Computed values

AM05 gives B2FePt (Amm2, no. 38) a magnetic moment of 0.3 μB per atom.

CAM-B3LYP gives Ca2I6Mn (P-31m, no. 162) (at 0.5 GPa) a magnetic moment of 0.6 μB per atom.

PBEsol gives Fe5Ir (Cmmm, no. 65) (at 5 GPa) a magnetic moment of 2.1 μB per atom.

Experiment gives Ni0.5Pt0.5 (alloy, Fm-3m) a saturation moment per atom of 0.22 μB (average moment per atom). LDA+SOC gives NiPt (R-3m, no. 166) a magnetic moment of 0.4 μB per atom.

r²SCAN predicts that CrHf2N4Ti (Cmmm, no. 65) (remark: doubtful) has a magnetic moment of 0.2 μB per atom.

HSE06 predicts that C10H14N4NiO10 (P-1) (at 2 GPa) has a magnetic moment of 0.1 μB per atom.

r²SCAN predicts that Co8Fe (I4/mmm, no. 139) has a magnetic moment of 1.9 μB per atom.

AM05 gives RuCo3GeSi3 (R3) (-3% biaxial strain in the (0001) plane) (remark: doubtful: the smearing may have much effect on the result) a magnetic moment of 0.0 μB per atom.

TASK predicts that CoCr2Ge (F-43m, no. 216) has a magnetic moment of 1.8 μB per atom.

rev-vdW-DF2 predicts that Cl4MoOTl (C2, no. 5) (+3% uniaxial strain along [001], other dimensions held) has a magnetic moment of 0.1 μB per atom.

PBEsol+SOC gives BaCu3O4 (Cmmm, no. 65) (+2.25% uniaxial strain along [001]) (remark: doubtful) a magnetic moment of 0.1 μB per atom.

vdW-DF-C09 gives Hf2VS4Se2 (Cm) a magnetic moment of 0.1 μB per atom.